{"compound": "Mg2Si", "space_group": "Fm-3m", "system": "+2% uniaxial strain along [111]", "method": "PET-OMat-S (machine-learned potential)", "volume [Å³/atom]": 21.7, "lab value": "unstrained Mg2Si (Fm-3m): volume = 21.34 Å³/atom (diffraction)"}
{"compound": "hexagonal TiZnGe", "space_group": "P-6m2, no. 187", "method": "HSEsol", "volume [Å³/atom]": 14.7}
{"compound": "3R-MoS2", "space_group": "R3m", "method": "HSE06+D3", "volume [Å³/atom]": 17.6, "lab value": "volume = 17.68 Å³/atom (diffraction)"}
{"compound": "tetragonal Ta3Au2", "space_group": "I4/mmm, no. 139", "method": "SevenNet-l3i5 (machine-learned potential)", "volume [Å³/atom]": 18.0}
{"compound": "Sc3HfZr2Ni6", "space_group": "C2/m", "method": "PET-OMat-S (machine-learned potential)", "volume [Å³/atom]": 16.1}
{"compound": "tetragonal GaAl4As2P3", "space_group": "I-4m2, no. 119", "method": "DFT (PBEsol)", "volume [Å³/atom]": 21.4}
{"compound": "Ru2AlSi2", "space_group": "P-3m1", "method": "r2SCAN+rVV10", "volume [Å³/atom]": 14.2}
{"compound": "L10 NiFe", "space_group": "P4/mmm, no. 123", "system": "(110) plane strained biaxially by +1%", "method": "vdW-DF2", "volume [Å³/atom]": 12.2, "lab value": "unstrained NiFe (P4/mmm): volume = 11.49 Å³/atom (diffraction)"}
{"compound": "monoclinic Na2La2SeS3", "space_group": "Cm, no. 8", "method": "DFT (r2SCAN)", "volume [Å³/atom]": 26.3}
{"compound": "monoclinic Cd2Zn2Se3Te", "space_group": "Cm, no. 8", "method": "Stillinger-Weber (force field)", "volume [Å³/atom]": 26.6}
{"compound": "orthorhombic Ti2WNi", "space_group": "Immm, no. 71", "method": "hybrid DFT (HSE06)", "volume [Å³/atom]": 14.5}
{"compound": "Ga3BN4", "space_group": "P-43m", "method": "hybrid DFT (HSE06)", "volume [Å³/atom]": 9.8}
{"compound": "In3Al2P2Sb3", "space_group": "R3m", "method": "DFT (PBEsol)", "volume [Å³/atom]": 28.5}
{"compound": "Ga2AlPSb2", "space_group": "P3m1", "method": "optB88-vdW", "volume [Å³/atom]": 26.9}
{"compound": "wurtzite indium(III) phosphide", "system": "+1.5% uniaxial deformation along [1-100]", "method": "DFT (r2SCAN)", "volume [Å³/atom]": 25.9, "lab value": "unstrained InP (F-43m): volume = 25.27 Å³/atom (diffraction)"}
{"compound": "orthorhombic PbHg4S5", "space_group": "Imm2, no. 44", "method": "MACE-MPA-0 (machine-learned potential)", "volume [Å³/atom]": 28.7}
{"compound": "tetragonal Ga5P2AsSb2", "space_group": "I-4m2, no. 119", "method": "DFT (PBEsol)", "volume [Å³/atom]": 23.8}
{"compound": "orthorhombic Ba2SnS4", "space_group": "Ama2, no. 40", "method": "DFT (PBEsol)", "volume [Å³/atom]": 29.3, "lab value": "Ba2SnS4 (Pna21): volume = 29.54 Å³/atom (diffraction)"}
{"compound": "Cs2PbCl2At2", "space_group": "I4/mmm", "method": "DFT (LDA)", "volume [Å³/atom]": 41.0}
{"compound": "tetragonal La2NiZnC", "space_group": "P4/mmm, no. 123", "method": "DFT (PBEsol)", "volume [Å³/atom]": 20.4}
{"compound": "monoclinic GeIBr2", "space_group": "C2/m, no. 12", "method": "optB88-vdW", "volume [Å³/atom]": 38.2}
{"compound": "tetragonal K2HfCl4Br2", "space_group": "I4/m, no. 87", "method": "optB88-vdW", "volume [Å³/atom]": 28.7}
{"compound": "orthorhombic MgZn3O4", "space_group": "Cmmm, no. 65", "system": "-3.6% uniaxial deformation along [100]", "method": "DFT (PBEsol)", "volume [Å³/atom]": 9.5}
{"compound": "CuTaGe", "space_group": "I4/mmm", "method": "r2SCAN+SOC", "volume [Å³/atom]": 14.6}